DFT results

crystal, space group, case, method, calculated Eg [eV], experiment
MnTiPSb, P3m1, at 2 GPa, LDA, 0.00, -
LiZn2InSe4, I-42m, pressurized to 0.5 GPa, PBEsol, 1.32, -
wurtzite CdSe, -, -, PW91, 0.49, band gap 1.73 eV (bulk)
InAl5N3P3, P3m1, -, HSE06, 0.00, -
argutite (GeO2), -, -, HSE06@PBE, 2.96, band gap 4.68 eV (rutile)
β-Y2Si2O7, C2/m, "+1% [001] uniaxial strain, lateral dimensions fixed", PBE, 4.88, -
CuAlTi2O6, R3, "-2.25% biaxial strain in the (0001) plane, other dimensions held", rev-vdW-DF2, 1.06, -
SnO2, P-3m1, -, GW (G₀W₀@PBE), 3.15, SnO2 (P42/mnm): band gap 3.6 eV (bulk)
NaInGeS4, P6_3, pressurized to 8 GPa, PBE0, 3.13, -
ScGe2SbTe5, P3m1, -1.2% isotropic strain within the (0001) plane, HSE06, 0.66, -
Mn3Pt, P6_3/mmc, +1.5% [1-100] uniaxial strain, revPBE, 0.00, "unstrained Mn3Pt (cubic L1_2, Pm-3m): band gap 0 eV (metallic, no gap)"
In2Ga2S3Se, Pm, -, PBE, 1.62, -
Ba2ZrSnO6, P4/mmm, +1.5% isotropic strain within the (100) plane, r2SCAN, 2.60, "unstrained BaZr0.5Sn0.5O3 (alloy, Pm-3m): band gap 4.2 eV (UV-vis diffuse reflectance at room temperature)"
InSc2N3, P-3m1, using the YSc2N3 cell parameters, B3LYP, 2.52, -
LiPrTl2, R-3m, "under biaxial strain of -3.6% in the (10-10) plane, other dimensions fixed", PBE, 0.00, -
Co2Ni3Si10, C2/m, +2% isotropic strain within the (001) plane, PBE, 0.00, -
SnSiGe2O8, P-1, +0.5% isotropic strain within the (001) plane, GW (G₀W₀@PBE), 3.86, -
Na3WN3, Cc, -, PBE0@PBE, 3.51, -
YLuSi2O7, C2, -, HSE06@PBE, 6.52, -
CdI2-type HfSe2, -, -, GW (G₀W₀@PBE), 0.89, "band gap 1.22 eV (CdI2-type layered hexagonal, single crystal, 300 K, optical absorption)"
cubic WC, -, -0.5% isotropic strain within the (110) plane, PBE, 0.00, "unstrained WC (cubic, Fm-3m): band gap 0 eV (a metal, no gap)"
β-CoAl, -, "under biaxial strain of +1% in the (110) plane, other dimensions fixed", r2SCAN, 0.00, "unstrained CoAl (Pm-3m): band gap 0 eV (metallic, no gap)"
Na2Sn2O5, P4/mmm, -, PBE, 0.00, -
GeSiP2O, Cc, -, B3LYP, 2.38, -